Calculations on Sc4HfTiIr6 (space group C2/m) (+1% biaxial strain in the (100) plane) with HSEsol yield a theoretical band gap of 0.00 eV.

With HSE06, we obtain for CsScSeTe (space group R3m) a theoretical band gap of 1.80 eV.

With DD-PBE0, we obtain for Sr2SnS4 (space group P21/m) a theoretical band gap of 3.69 eV.

With rSCAN, we obtain for In3Ga2AsSb4 (space group R3m) (-1.5% uniaxial strain along [0001]) a theoretical band gap of 0.00 eV.

With OFR2, we obtain for HfCr2N (space group P4/nmm) a theoretical band gap of 0.00 eV.

Calculations on In3AlSb4 (space group P-43m) with HISS yield a theoretical band gap of 1.10 eV.

Calculations on YGaSe2 (space group Pm) with HSE06 yield a theoretical band gap of 0.86 eV.

With r2SCAN, we obtain for BaZnGa2Al (space group I-4m2) (+2% uniaxial strain along [001], other dimensions held) a theoretical band gap of 0.00 eV.

With HSE06, we obtain for Na4SSe (space group R-3m) a theoretical band gap of 3.14 eV.

Calculations on GaAl2As2Bi (space group I-4m2) with M06 yield a theoretical band gap of 1.38 eV.

Calculations on KLiSe (space group P-6m2) (lattice parameters set to KLiS values) with QSGW yield a theoretical band gap of 4.69 eV.

With HSE06, we obtain for BaGeS2 (space group Pm) a theoretical band gap of 1.63 eV.

With TASK, we obtain for MgCd3S3Se (space group P3m1) (+2.4% biaxial strain in the (0001) plane) a theoretical band gap of 2.65 eV.

With HSE06, we obtain for In5P2As3 (space group I-4m2) a theoretical band gap of 0.72 eV. When In5P2As3 (alloy, F-43m) is measured, the band gap is 0.79 eV (film, 77 K, photoluminescence).

Calculations on ZnAlAsS (space group R3m) (+3% biaxial strain in the (10-10) plane) with r2SCAN yield a theoretical band gap of 1.41 eV.

With r2SCAN, we obtain for LiO (dilithium peroxide) (space group P42/mmc) (lattice parameters set to AgO values) a theoretical band gap of 0.00 eV. Measurements on unstrained LiO (P63/mmc) find an optical gap of 3.0 eV (powder, 295 K, UV/Vis diffuse reflectance).